Calculations on MgZn2-type Na2Ba with r2SCAN yield a lattice parameter a of 7.406 angstrom and a c-axis lattice parameter of 11.90 angstrom. When Na2Ba (P63/mmc) is measured, a = 7.393, c = 11.999 Å (diffraction).
With r2SCAN, we obtain for Mn substituting for Ni (site 2 of 2) in TiWNi2Si2 [P21/m] (1 in 8) a lattice parameter a of 6.107 angstrom, a unit cell dimension b of 3.600 angstrom, a c-axis lattice parameter of 6.949 angstrom, a ⟨d⟩ from the doped site to its 4 NNs of 2.300 angstrom and a relative change in volume per atom of 0.112 %.
With r2SCAN, we obtain for Ta2PdC [R-3m] a lattice parameter a of 3.081 angstrom and a c-axis lattice parameter of 20.69 angstrom.
With r2SCAN, we obtain for LiYS2 [I41/amd] a lattice parameter a of 5.430 angstrom and a c-axis lattice parameter of 11.19 angstrom.